Computed values

At the HSE06 level, Ag2F6GaIn (No. 12) shows a conduction-band effective mass of 0.77 mₑ. According to PBEsol, Rb4Pt2S2TeSe (Cm) has a crystallographic density Dx of 5.834 g/cc, a mean NN distance of 2.799 Å, a unit cell dimension a of 8.392 Å, a lattice parameter b of 10.15 Å, a c lattice constant of 7.509 Å and an angle between the a and c axes of the conventional cell of 116.8 deg. According to HSE06, CSiSnTi (No. 160) (remark: doubtful: the run may have ended in a false, metastable or unconverged electronic or spin state) has a lowest Γ-point phonon frequency excluding acoustic modes (imaginary reported as negative) of -411.4 cm^-1. According to PBEsol, CuMoRhW (No. 47) has a lowest Γ-point phonon frequency excluding acoustic modes (imaginary reported as negative) of 136.5 cm^-1, an electron-phonon coupling constant λ of 1.280 and an electron mean free path at room temperature of 2.986 nm. At the PBEsol level, Ba2SiTe4 (P21/m) shows an average volume per atom of 35.9 A^3/atom. At the r2SCAN level, ZrAl3 (Pm-3m) (at 12 GPa) shows an average volume per atom of 15.6 A^3/atom. In experiments on ZrAl3 (I4/mmm) at ambient pressure, the volume is 17.28 Å³/atom (diffraction). At the PBEsol level, B82-Zr2Al (P63/mmc) shows a ΔHf of -0.37 eV per atom. According to r2SCAN, AgCuF6 (No. 148) has a ΔHf of -1.41 eV per atom. At the r2SCAN+rVV10 level, AgNiPtW (No. 119) shows an average volume per atom of 14.3 A^3/atom. At the PET-OMAD-S (machine-learned potential) level, rocksalt NY (+1.5% uniaxial strain along [001]) shows a lowest Γ-point phonon frequency excluding acoustic modes (imaginary reported as negative) of 174.9 cm^-1. According to r2SCAN+SOC, Ga4As3Sb (P-4m2) has a ΔHf of -0.38 eV per atom. At the PBEsol level, CdBeSSe (P-4m2) shows a bulk modulus B of 70 GPa.